PBEsol predicts that the (11-20) surface of ScY2AlO6 (P-6m2) (7.1 Å film) (remark: doubtful: it includes the strain energy of another functional's geometry) has a surface energy σ of 1.1 J/m2. PBEsol predicts that V_Lu^{0} in L12 LuPd3 (32-atom cell) has a mean outward relaxation of the nearest neighbours around the defect of -0.052 Å and a maximum host-atom displacement of 0.052 Å. WC predicts that Si7C (P-1) has a DOS near EF (about ±0.4 eV) of 0.089 states/eV per atom. LDA predicts that Zr_Ti (site 3 of 3) in Ti3PtSi4 (Pm) (1 in 12) (remark: doubtful: it includes the strain energy of another functional's geometry) has an energy of substitution of 0.0 eV. HSE06@PBE gives Cs2Pd3Se4 (Fmmm) a computed bandgap of 1.8 eV. HSE06@PBE predicts that quartz (SiO2) (P3121) has a computed min. direct gap of 7.834 eV. Measurements on SiO2 (P42/mnm) find an optical gap of 8.75 eV (single crystal, 290 K, optical absorption threshold). LDA gives InScO3(11-20) (R3c) (8.2 Å film) an E_vac − E_VBM of 6.8 eV. LDA predicts that TaNbAsP(010) (Imm2) (5.1 Å film) has a work function of 4.7 eV.